Computed values

Calculations on bcc niobium metal with r2SCAN+D3 yield a longitudinal speed of sound of 4.97 km/s, a transverse speed of sound of 1.70 km/s and a Debye temperature of 209 K. Experiment gives it a longitudinal speed of sound of 5100 m/s (bcc, 293 K), a transverse speed of sound of 2100 m/s (bcc) and a Debye temperature of 275 K (compiled low-temperature limit). Calculations on LaCoGe3 (I4mm) with RPBE yield a longitudinal speed of sound of 4.68 km/s, a transverse speed of sound of 2.68 km/s and a Debye temperature of 329 K. Calculations on CdSiP2 (I-42d) with optB86b-vdW yield a longitudinal speed of sound of 5.75 km/s, a transverse speed of sound of 3.14 km/s and a Debye temperature of 372 K. Experiment gives it a Debye temperature of 282 K (chalcopyrite). With PBE, we obtain for tetraindium triselenide (In4Se3) (Pnnm) a longitudinal speed of sound of 2.75 km/s, a transverse speed of sound of 1.57 km/s and a Debye temperature of 166 K. In experiments on it, the longitudinal speed of sound is 3.15 km/s (polycrystal, ultrasonic measurement), the transverse speed of sound is 1.81 km/s (polycrystal, ultrasonic measurement) and the Debye temperature is 198 K (from elastic constants, ultrasonic pulse-echo). With r2SCAN+D3, we obtain for skutterudite EuRu4Sb12 a longitudinal speed of sound of 4.60 km/s, a transverse speed of sound of 2.52 km/s and a Debye temperature of 289 K. Experimentally, it has a Debye temperature of 262 K (filled skutterudite, single crystal, calorimetric, with separate Einstein mode). Calculations on Na (Im-3m) with BLYP yield a longitudinal speed of sound of 3.19 km/s, a transverse speed of sound of 1.51 km/s and a Debye temperature of 138 K. Experimentally, it has a longitudinal speed of sound of 3310 m/s, or 3.31 km/s (293 K), a transverse speed of sound of 1620 m/s, or 1.62 km/s (at 12 MHz) and a Debye temperature of 152 K (roughly, from the low-temperature heat capacity, on a sample partly transformed to the h.c.p. phase). With SCAN, we obtain for K4Si23 (Pm-3n) a longitudinal speed of sound of 8.12 km/s, a transverse speed of sound of 4.93 km/s and a Debye temperature of 597 K. Experimentally, K4Si23 (Pm-3n) has a Debye temperature of 577 K (type-I clathrate). Calculations on Ni2ZrSn (Fm-3m) with RPBE yield a longitudinal speed of sound of 4.82 km/s, a transverse speed of sound of 2.28 km/s and a Debye temperature of 298 K. Measurements on it find a Debye temperature of 318 K (Heusler). With PBE+D3, we obtain for rubidium-intercalated graphite (RbC8) a longitudinal speed of sound of 8.81 km/s, a transverse speed of sound of 5.28 km/s and a Debye temperature of 343 K. When RbC8 (Fddd) is measured, the Debye temperature is 361.9 K (calorimetric, low-temperature calorimetry). Calculations on cerium tritelluride (CeTe3) (Cmcm) with AM05 yield a longitudinal speed of sound of 2.30 km/s, a transverse speed of sound of 1.35 km/s and a Debye temperature of 104 K. With OFR2, we obtain for half-Heusler titanium nickel tin (F-43m) a longitudinal speed of sound of 5.75 km/s, a transverse speed of sound of 3.21 km/s and a Debye temperature of 414 K. When it is measured, the Debye temperature is 417 K (calorimetric, low-temperature specific heat). With optB88-vdW, we obtain for hexagonal magnesium diboride a longitudinal speed of sound of 10.7 km/s, a transverse speed of sound of 6.67 km/s and a Debye temperature of 1002 K. When it is measured, the Debye temperature is 1050 K (calorimetric, specific heat). With r2SCAN, we obtain for Ti3SiC2 (P63/mmc) a longitudinal speed of sound of 9.31 km/s, a transverse speed of sound of 5.73 km/s and a Debye temperature of 821 K. Measurements on it find a longitudinal speed of sound of 9.185 km/s (polycrystal, resonant ultrasound spectroscopy), a transverse speed of sound of 5.67 km/s (polycrystal, resonant ultrasound spectroscopy) and a Debye temperature of 620 K (calorimetric, T^3 term of the heat capacity). Calculations on PtTe (R-3m) with optB86b-vdW yield a longitudinal speed of sound of 3.00 km/s, a transverse speed of sound of 1.54 km/s and a Debye temperature of 176 K. With PBE, we obtain for V2CAs MAX phase a longitudinal speed of sound of 7.34 km/s, a transverse speed of sound of 4.18 km/s and a Debye temperature of 601 K. When it is measured, the Debye temperature is 444 K (211 MAX phase, calorimetric). With PBEsol, we obtain for tetradymite-type Sb2Te2Se (R-3m) a longitudinal speed of sound of 3.17 km/s, a transverse speed of sound of 1.87 km/s and a Debye temperature of 192 K. Calculations on monoclinic GaTe (C2/m) with BEEF-vdW yield a longitudinal speed of sound of 2.17 km/s, a transverse speed of sound of 1.29 km/s and a Debye temperature of 110 K. When it is measured, the Debye temperature is 158 K (monoclinic). Calculations on fluorite cadmium(II) fluoride (Fm-3m) with r2SCAN yield a longitudinal speed of sound of 5.01 km/s and a Debye temperature of 327 K. Measurements on CdF2 (Fm-3m) find a longitudinal speed of sound of 4.838 km/s (fluorite, 295 K, Hill average of single-crystal constants, ultrasonic pulse) and a Debye temperature of 328 K. With r2SCAN, we obtain for rock-salt europium monosulfide a longitudinal speed of sound of 4.28 km/s and a Debye temperature of 288 K. In the lab, it shows a Debye temperature of 205 K (NaCl type, 298 K, diffraction, X-ray Debye-Waller factors). Calculations on hcp dysprosium (P6_3/mmc) with vdW-DF-cx yield a longitudinal speed of sound of 2.94 km/s, a transverse speed of sound of 1.70 km/s and a Debye temperature of 181 K. In the lab, it shows a longitudinal speed of sound of 2960 m/s (hcp, 293 K), a transverse speed of sound of 1.733 km/s (293 K) and a Debye temperature of 158 K (298 K, calorimetric). Calculations on FeSi2 (Cmce) with r2SCAN+D4 yield a longitudinal speed of sound of 8.87 km/s, a transverse speed of sound of 5.43 km/s and a Debye temperature of 777 K. Measurements on it find a Debye temperature of 640 K (β). With rev-vdW-DF2, we obtain for calcium magnesium silicide (CaMgSi) (Pnma) a longitudinal speed of sound of 6.89 km/s, a transverse speed of sound of 4.29 km/s and a Debye temperature of 497 K. With optB88-vdW, we obtain for rock-salt europium(II) oxide a longitudinal speed of sound of 4.71 km/s, a transverse speed of sound of 2.75 km/s and a Debye temperature of 358 K. Measurements on it find a Debye temperature of 350 K (single crystal, from elastic constants, from ultrasonic elastic constants at 78 K). Calculations on C16 Zr2Ni (I4/mcm) with vdW-DF2 yield a longitudinal speed of sound of 4.37 km/s, a transverse speed of sound of 1.50 km/s and a Debye temperature of 183 K. Measurements on it find a longitudinal speed of sound of 4.3 km/s (tetragonal CuAl2-type, 300 K, ultrasonic sound velocity), a transverse speed of sound of 1.801 km/s (tetragonal CuAl2-type, 300 K, ultrasonic sound velocity) and a Debye temperature of 240 K (polycrystal, calorimetric, relaxation calorimetry).